First-principles data

formula & symmetry & case & functional & remark & volume per atom [Å3/atom] & measured \\
\hline
Mo2SSe2Te3W & Cm & +3% biaxial strain in the (001) plane & rev-vdW-DF2 & - & 24.8 & - \\
CaMg2S3 & P-3m1 & - & PBEsol+D3(BJ) & - & 18.3 & - \\
Hf2MoIn & P4/mmm & at 4 GPa & DFT-r2SCAN & - & 19.4 & - \\
SnTi2 & P63/mmc & at 8 GPa & DFT-r2SCAN & - & 17.1 & SnTi2 (P63/mmc) at ambient pressure: volume 17.81 Å³/atom (diffraction) \\
GePTe3 & R-3 & +1.5% biaxial strain in the (0001) plane & DFT (LDA) & - & 27.9 & - \\
Ba2Sb2O7 & Imma & - & SevenNet-l3i5 (machine-learned potential) & - & 15.4 & - \\
RbK4F5 & C2/m & - & PET-MAD-S 1.6 (machine-learned potential) & - & 19.5 & - \\
MgS2Zn & Cm & - & DFT-PBEsol & - & 20.8 & - \\
SrGaAlS4 & P4/nbm & - & DFT-HSE06 & - & 23.9 & - \\
half-Heusler IrSbZr & - & -1.2% biaxial strain in the (001) plane & DFT (LDA) & - & 20.0 & - \\
AsBa2F2SbZn2 & P4mm & - & DFT (LDA) & - & 21.3 & - \\
AsCdNaO4 & I-4 & - & DFT (LDA) & - & 15.4 & AsCdNaO4 (Pnma): volume 13.66 Å³/atom (293 K, diffraction) \\
potassium lanthanum sulfide & R-3m & - & revTPSS & - & 29.2 & volume 28.79 Å³/atom (300 K, diffraction) \\
Al3AsP2 & I-4m2 & - & GFN1-xTB (tight binding) & - & 21.5 & - \\
B7Bi3P2Sb2 & R3m & at 2.5 GPa & DFT-r2SCAN & - & 16.9 & - \\
MnNbPt2 & I4/mmm & - & DFT-r2SCAN & not the ground state & 15.4 & - \\
CrFeNb6V4 & C2/m & - & DFT-HSE06 & - & 15.1 & - \\
wurtzite cadmium sulfide & - & -1.5% uniaxial strain along [1-100] & DFT-r2SCAN & - & 25.4 & unstrained CdS (P63mc): volume 25.12 Å³/atom (diffraction) \\
Al2ZrO5 & Cmcm & +0.5% biaxial strain in the (001) plane & OFR2 & - & 11.2 & - \\
molybdenum monoarsenide & P63/mmc & - & DFT-r2SCAN & - & 16.2 & - \\
C4Nb3Zr & Cmmm & - & HSE03 & - & 11.5 & - \\
Co2GaTi & Fm-3m & - & DFT-PBEsol & - & 11.9 & volume 12.50 Å³/atom (diffraction) \\
Ga2PtRhTi2 & P-6m2 & +1.6% biaxial strain in the (0001) plane & DFT-HSE06 & - & 15.0 & - \\
TlCdAsCl6 & P312 & - & DFT-PBEsol & - & 29.2 & - \\